Computed values

PBEsol+DMFT run on ZrNbTiN3 (space group P6322, no. 182) finished: largest lasting moment of a d shell in the paramagnet = 0.258 μB, largest instantaneous moment of a d shell = 1.626 μB, mass enhancement of the quasiparticles = 1.208
PET-OMAD-S (machine-learned potential) run on TaNb2 (space group Fd-3m) finished: Poisson's ratio (Hill average) = 0.402, longitudinal speed of sound in a polycrystal = 4.398 km/s, transverse speed of sound in a polycrystal = 1.783 km/s, elastic Debye temperature = 228.9 K
TM run on Ni3AgN (space group Pm-3m, no. 221), -1.5% biaxial strain in the (001) plane finished: volume = 10.6 Å³ per atom
Stillinger-Weber (force field) run on ordered Hg0.25Zn0.75Se (space group P-43m, no. 215), on the lattice of HgZn3S4 (remark: without LO-TO splitting) finished: top optical phonon = 363 cm⁻¹
r2SCANh run on ZnTe (space group P6422, no. 181), +2.25% shear strain between [0001] and [1-100] finished: theoretical band gap = 1.55 eV [expt.: unstrained ZnTe (F-43m): band gap 2.26 eV]
hybrid DFT (HSE06) run on Pt2AuZn3 (space group P4/mmm, no. 123) finished: density of states within about 0.2 eV of the Fermi level = 0.197 states/eV per atom
LDA (VWN) run on BeZn2PbTe4 (space group P-42m, no. 111) finished: theoretical band gap = 0.00 eV
DFT (r2SCAN) run on Sr2AuBiO6 (space group C2/m, no. 12), +0.8% biaxial strain in the (010) plane finished: lowest optical phonon at the zone centre (negative if imaginary) = 81.30 cm⁻¹, mean electronic relative permittivity = 4.951, long-wavelength refractive index (mean over directions) = 2.225
optB88-vdW run on 1T-SiTe2, +2% uniaxial strain along [11-20] finished: density of states within about 0.2 eV of the Fermi level = 0.488 states/eV per atom, mean Fermi velocity = 4.390 10⁵ m/s, energy relative to the unstrained cell = 1.625 meV/atom, uniaxial stress, positive in tension = 0.877 GPa
DFT (r2SCAN) run on InGaNAs (space group Pmc21, no. 26) finished: volume = 18.7 Å³ per atom
hybrid DFT (HSE06) run on CdB2GeO6 (space group R-3, no. 148) finished: theoretical band gap = 5.41 eV
optB86b-vdW run on Sc6In3PN2 (space group C2/m, no. 12) (remark: doubtful: it includes the strain energy of another functional's geometry) finished: energy of formation = -1.17 eV per atom
DFT (r2SCAN) run on SrPdCuGe2 (space group I-4m2, no. 119), at 8 GPa finished: lattice constant a = 4.219 Å, lattice constant c = 9.978 Å, density = 7.533 g/cm³, mean distance to the nearest neighbour = 2.609 Å, shortest distance from Cu to its first shell of neighbours = 2.453 Å, longest distance from Cu to its first shell of neighbours = 2.453 Å
PET-OMat-S (machine-learned potential) run on Na2BeGeSe3S (space group P1, no. 1), -1.5% biaxial strain in the (001) plane finished: energy relative to the unstrained cell = 2.421 meV/atom, mean in-plane stress, positive in tension = -1.060 GPa
DFT (r2SCAN) run on CaMgTi2O6 (space group R3) finished: volume = 11.1 Å³ per atom
r2SCAN+rVV10 run on Mg3Sc4Rh (space group P4/mmm, no. 123) finished: spin polarisation near the Fermi level = 4.83 %
rev-vdW-DF2 run on Ba3SrPb2S8 (space group C2, no. 5) finished: hole mass (harmonic mean over directions) = 0.900 m_e
DFT (PBEsol) run on 2H-SiC (space group P63mc, no. 186), +1.5% shear strain between [1-100] and [11-20] finished: lowest optical phonon at the zone centre (negative if imaginary) = 252.1 cm⁻¹, mean electronic relative permittivity = 7.147, long-wavelength refractive index (mean over directions) = 2.673 [expt.: unstrained SiC (2H, P63mc): refractive index 2.6686 (at 500 nm); unstrained SiC (P63mc): electronic permittivity 6.51 (in the basal plane, long-wavelength limit of Cauchy fit to measured indices)]
DFT (PBEsol) run on Ca2SnF8 (space group C2/m) finished: static permittivity = 8.0
DFT (PBEsol) run on Na2HgSe2 (space group I4/mmm, no. 139), -1.6% biaxial strain in the (001) plane finished: volume = 28.3 Å³ per atom
optB88-vdW run on CaTi2Ir2 (space group I4/mmm, no. 139), at 5 GPa finished: density of states within about 0.2 eV of the Fermi level = 0.817 states/eV per atom
hybrid DFT (HSE06) run on Zn2N (space group Pnnm, no. 58), on the lattice of Co2N finished: theoretical band gap = 0.00 eV
DFT (PBEsol) run on BeZnTe2 (space group Pmc21, no. 26) finished: mean electron mass = 0.31 electron masses
PBEsol+D3 run on SiBr3 (space group R-3, no. 148) finished: volume = 31.4 Å³ per atom [expt.: SiBr3 (C2/m): volume 33.76 Å³/atom (173 K, diffraction)]
DFT (r2SCAN) run on Zr3SiSe (space group Cmcm, no. 63), +2.4% biaxial strain in the (001) plane finished: longest distance from Zr to its first shell of neighbours = 2.822 Å, strain normal to the (001) plane = -2.284 %
GFN1-xTB (tight binding) run on ordered Si0.5Ge0.25Sn0.25 (space group Fmm2, no. 42), +1% uniaxial strain along [001] finished: energy relative to the unstrained cell = 0.411 meV/atom, uniaxial stress, positive in tension = 0.522 GPa
DFT (PBEsol) run on AgIr7 (space group P4/mmm, no. 123) finished: volume = 14.4 Å³ per atom
DFT (PBEsol) run on Mg2ZnO3 (space group I4/mmm, no. 139), at 4 GPa (remark: without LO-TO splitting) finished: top optical phonon = 570 cm⁻¹
DFT (r2SCAN) run on Ti2IrCo5 (space group Amm2, no. 38) finished: volume = 11.8 Å³ per atom
PBEsol+D3(BJ) run on Cs2CaZn2Se3S (space group Cm, no. 8) (remark: doubtful: it includes the strain energy of another functional's geometry) finished: energy of formation = -1.23 eV per atom
LAK run on Y2O2Te (space group I4/mmm) finished: theoretical band gap = 1.42 eV
r2SCAN-L run on Zn2YSi2 (space group P4/mmm, no. 123) finished: density of states within about 0.4 eV of the Fermi level = 0.302 states/eV per atom